DFT results

[HISS] cubic HfFeCo4 in F-43m: theoretical VBM–CBM gap = 0.00 eV
[PBEsol] Sr2CoN2O8 in C2/m (remark: doubtful): mean atomic volume = 12.5 Å³ per atom
[r²SCAN+D3(BJ)] triclinic ZrS2I2 in P-1, (001)-plane biaxial strain: +1.5%, cell clamped out of plane: elastic strain energy = 2.702 meV/atom, mean in-plane normal stress in the tension-positive convention = 0.968 GPa
[LDA] hexagonal BN: mean atomic volume = 8.6 Å³ per atom; vs measured: volume = 9.04 Å³/atom (diffraction)
[HSE06] YGeTaO6 in P312, -3% biaxial strain in the (0001) plane (remark: doubtful): hole effective mass m_h* harmonically averaged over directions = 1.872 m0
[MACE-MPA-0 (machine-learned potential)] Ge4Se5S in C2/m (remark: doubtful: it relaxed to a cell whose proportions differ from the given one's by over 8%): formation energy per atom = -0.15 eV/atom
[LDA] monoclinic ordered GeSe0.25Te0.75 in Pm: mean atomic volume = 24.5 Å³ per atom
[MACE-MPA-0 (machine-learned potential)] Sb2Al3PAs4 in Imm2: lowest zone-centre optic mode frequency (negative when imaginary) = -46.97 cm-1